DFT results

| compound | symmetry | theory | volume [Å3/atom] | observed |
|---|---|---|---|---|
| ZrCl$_4$ | P2/c | LDA | 24.4 | volume 27.82 Å³/atom (diffraction) |
| Pb2SeTe | Cm | PET-MAD-S 1.6 (machine-learned potential) | 32.4 | - |
| Sc$_2$YN$_3$ | P$\bar{3}$m1 | PBEsol | 12.2 | - |
| Ba$_2$Sn$_2$HfZr$_3$O$_{12}$ | Cm | MACE-MPA-0+D3(BJ) (machine-learned potential) | 15.0 | - |
| BaAg$_2$SnSe$_4$ | I222 | PET-OMAD-S (machine-learned potential) | 27.2 | volume 27.81 Å³/atom (298 K, diffraction) |
| In$_4$Sb$_2$AsP | P$\bar{4}$2m | PBE+D3(BJ) | 31.2 | - |
| Ge3Sn3P8 | P-6 | PET-MAD-S 1.6 (machine-learned potential) | 26.4 | - |
| Pd7Ga3 | C2/m | PBE | 15.1 | - |
| AlB2-type YB$_2$ | - | PBEsol | 11.8 | volume 11.98 Å³/atom (diffraction) |
| Nb$_6$C$_2$N | P312 | optB88-vdW | 14.0 | - |
| Ga$_2$AlInO$_6$ | R3 | PBEsol | 10.1 | - |
| ZrN | I4/mmm | PBE | 12.1 | ZrN (Fm-3m): volume 11.99 Å³/atom (diffraction) |
| Sr$_3$ZrHfTiO$_9$ | Amm2 | LDA | 12.9 | - |
| TiV$_2$Fe$_3$ | P$\bar{3}$m1 | PBEsol | 11.7 | - |
| TiBi$_2$AlO$_6$ | R$\bar{3}$ | r²SCAN | 11.6 | - |
| Li$_3$Au | Fm$\bar{3}$m | MACE-MPA-0 (machine-learned potential) | 15.6 | volume 15.64 Å³/atom (diffraction) |
| Sr$_3$HfNb$_2$O$_9$ | Cmmm | r²SCAN | 13.4 | - |
| tetragonal GeS2 | I-42d | PET-OMat-S (machine-learned potential) | 25.6 | volume 22.88 Å³/atom (diffraction) |
| Al2InGa9N12 | Cm | PBEsol | 11.5 | - |
| W2MoSi6 | C222 | PBE | 13.6 | - |
| LuBiV$_2$O$_8$ | I$\bar{4}$ | MACE-MPA-0+D3(BJ) (machine-learned potential) | 12.2 | - |
| GeSe$_2$ | C2/c | r2SCAN+D3(BJ) | 29.1 | - |
| Zr$_2$Ti$_3$N$_5$ | C2/m | PET-MAD-S 1.6 (machine-learned potential) | 10.7 | - |
| BiSb$_3$Se$_3$Te$_3$ | Cm | PBE+D3(BJ) | 29.4 | - |